According to r2SCAN meta-GGA, RbSbF6 in Fm-3m has a cell volume per atom of 25.9 A^3/atom.
According to r2SCAN+U+rVV10, Mn2AsBr in R-3m has a cell volume per atom of 25.8 A^3/atom.
At the r2SCAN meta-GGA level, TaCo2B4 in P42/mmc shows a cell volume per atom of 8.3 A^3/atom.
At the DFT (PBE) level, RbMgBi in #129 shows a cell volume per atom of 37.0 A^3/atom.
According to r2SCAN+rVV10, TiAsSe in #71 has a cell volume per atom of 17.8 A^3/atom.
According to r2SCAN+rVV10, lithium indium diselenide in #33 has a cell volume per atom of 25.9 A^3/atom.
At the DFT (PBE) level, Tb2O2Te in I4/mmm shows a cell volume per atom of 19.7 A^3/atom. In the lab, it shows a volume of 19.32 Å³/atom (diffraction).
According to DFT (PBE), Ca2Be2TiN4 in #11 has a cell volume per atom of 11.9 A^3/atom.
At the r2SCAN meta-GGA level, Mn2FeAs in #63 shows a cell volume per atom of 14.1 A^3/atom.
At the r2SCAN+rVV10 level, K2Ni(CO3)2 in #166 shows a cell volume per atom of 11.6 A^3/atom.
According to r2SCAN meta-GGA, Cr2PN3 in Cmc21 has a cell volume per atom of 10.4 A^3/atom.
According to DFT (PBE), Cs2CaPdCl6 in #139 has a cell volume per atom of 32.3 A^3/atom.